Simulation summary

chalcopyrite AgGaS2 in I-42d by LDA -> computed widest band gap in the vicinity of the Fermi level 0.881 eV, computed energy separation between the highest filled and lowest empty states 0.881 eV; vs experiment: band gap = 2.7 eV
Pd3MgO6 in Cmmm, substitutional copper impurity at the palladium site (6-fold site), 1 in 12 by HSE06 (remark: doubtful: the moment doesn't fit the electron count, so bands are partly filled on this k-mesh) -> computed widest band gap in the vicinity of the Fermi level 1.181 eV, computed energy separation between the highest filled and lowest empty states 0.000 eV, total spin magnetic moment of the cell 2 Bohr magnetons, maximum spin magnetic moment on a single atom 1.061 Bohr magnetons
GaNaGeO4 in I-4, substitutional aluminum impurity at the gallium site, 1 in 5 by HSE06 -> computed widest band gap in the vicinity of the Fermi level 5.351 eV, computed energy separation between the highest filled and lowest empty states 5.351 eV
Sn5GeSi4 in Cm, substitutional boron impurity at the silicon site (next to 4 Sn), 1 in 12 by HLE16 -> computed widest band gap in the vicinity of the Fermi level 0.331 eV, computed energy separation between the highest filled and lowest empty states 0.000 eV
triclinic niobium trisulphide, substitutional silicon impurity at the sulfur site (site 4 of 6), 1 in 24 by DSH -> computed widest band gap in the vicinity of the Fermi level 1.015 eV, computed energy separation between the highest filled and lowest empty states 1.015 eV; vs experiment: undoped NbS3 (P-1): band gap = 1.0 eV (photoconduction edge)
In2Na2GeSe6 in Cc, substitutional antimony impurity at the germanium site, 1 in 4 by HSE06 -> computed widest band gap in the vicinity of the Fermi level 1.285 eV, computed energy separation between the highest filled and lowest empty states 0.000 eV; vs experiment: undoped In2Na2GeSe6 (monoclinic, Cc): band gap = 2.47 eV
Ca3Ga3Si2TaO14 in P321 by SOGGA11-X -> computed widest band gap in the vicinity of the Fermi level 8.126 eV, computed energy separation between the highest filled and lowest empty states 8.126 eV
Sn2TiO6 in P4_2/mnm by r²SCANh -> computed widest band gap in the vicinity of the Fermi level 3.214 eV, computed energy separation between the highest filled and lowest empty states 3.214 eV
TiCa4N4 in P-1, substitutional scandium impurity at the titanium site, 1 in 4 by HSE06 -> computed widest band gap in the vicinity of the Fermi level 1.794 eV, computed energy separation between the highest filled and lowest empty states 0.296 eV, total spin magnetic moment of the cell 1 Bohr magnetons, maximum spin magnetic moment on a single atom 0.503 Bohr magnetons
Mg7ZnO8 in Pmmm, neutral Mg vacancy (site 3 of 4), 32-atom cell by HSE06 (remark: doubtful: the moment doesn't fit the electron count, so bands are partly filled on this k-mesh) -> computed widest band gap in the vicinity of the Fermi level 5.313 eV, computed energy separation between the highest filled and lowest empty states 0.000 eV, total spin magnetic moment of the cell 1 Bohr magnetons, maximum spin magnetic moment on a single atom 0.112 Bohr magnetons
Zn8S7Se in P-4m2, Hg substituting for Zn (site 3 of 4), 12.5% Hg by evGW0@r²SCAN -> computed widest band gap in the vicinity of the Fermi level 2.506 eV, computed energy separation between the highest filled and lowest empty states 2.506 eV
AlIn2P3 in C2, substitutional ruthenium impurity at the indium site (site 2 of 3), 1 in 16 by r²SCAN0 (remark: doubtful) -> computed widest band gap in the vicinity of the Fermi level 1.509 eV, computed energy separation between the highest filled and lowest empty states 1.509 eV
Hf2ZnCaN4 in Cmcm, substitutional scandium impurity at the calcium site, 1 in 4 by HSE06 -> computed widest band gap in the vicinity of the Fermi level 1.151 eV, computed energy separation between the highest filled and lowest empty states 0.000 eV
Nb2AlLuO8 in P1 by r²SCAN -> computed widest band gap in the vicinity of the Fermi level 3.586 eV, computed energy separation between the highest filled and lowest empty states 3.586 eV
NbBiMnO5 in P1, substitutional tin impurity at the bismuth site, 1 in 4 by HSEsol -> computed widest band gap in the vicinity of the Fermi level 2.528 eV, computed energy separation between the highest filled and lowest empty states 2.528 eV, total spin magnetic moment of the cell 1 Bohr magnetons, maximum spin magnetic moment on a single atom 4.361 Bohr magnetons
Be2CdZn2Se5 in R3m, neutral Se vacancy (next to 1 Be and 3 Zn), 40-atom cell by HSE06 -> computed widest band gap in the vicinity of the Fermi level 1.840 eV, computed energy separation between the highest filled and lowest empty states 1.840 eV